## (001) Al1 Cs1 Se2 surface (C2/c), 16.6 Å thick
DFT-HSE06 results
IP: 5.7 eV

## Ca1 Mg1 S2, (001) slab, thickness ≈ 8 Å, indices referred to the ordered cell
DFT-HSE06 results
IP: 5.8 eV

## (10-11) O6 Sr1 Ta2 surface (P-31m), 10.4 Å thick
DFT (LDA) results
IP: 7.4 eV

## Zn4SSe3 (P3m1), (11-20) surface, 9.8 Å film
SCAN+rVV10 results
IP: 6.1 eV

## (100) Ag1 F2 Na1 surface (C2/m), 13.6 Å thick
r2SCAN+D4 results
IP: 6.0 eV

## Te2 W1 (P-6m2), atomically thin sheet, 1-layer
r2SCAN+rVV10 results
IP: 4.9 eV

## (100) O3 Sr1 Ti1 surface (P21/m), 10.8 Å thick
DFT-r2SCAN results
IP: 5.7 eV
experiment: O3 Sr1 Ti1 (cubic perovskite, Pm-3m): ionisation energy 7.5 eV ((001) face, photoelectron spectroscopy)

## Tl2S2Te (Cmc21), (110) surface, 5.9 Å film
DFT-PBEsol results
IP: 4.6 eV

## Li4BaAs2 (R-3m), (10-11) surface, 11.4 Å film
DFT-r2SCAN results
IP: 3.1 eV

## InGa3Se3S, sheet
BLYP results
IP: 5.6 eV

## (010) ordered Hg0.25Zn0.75S0.25Te0.75 surface (Amm2), 21.2 Å thick
DFT-HSE06 results
IP: 5.7 eV

## ordered Sn0.8Ge0.2SSe, atomically thin sheet
r2SCAN+rVV10 results
remark: doubtful
IP: 6.6 eV